Calculated properties

monoclinic Br2 Cl4 Cs2 Zr1(100) surface (C2/m), thickness t = 12.8 Å by DFT (r2SCAN) => calculated Eg 3.64 eV
orthorhombic Ni6 Pt5 V1 (Immm) by HISS => calculated Eg 0.00 eV
orthorhombic Ga2 Mg3 Pd3(001) surface (Cmcm), thickness t = 13.1 Å by DFT (r2SCAN) => calculated Eg 0.00 eV
SrSn4 (Cmcm), (110) surface, 9.1 Å film by DFT (r2SCAN) => calculated Eg 0.00 eV; vs expt.: bulk SrSn4 (Cmcm): band gap = 0 eV (a metal, no gap)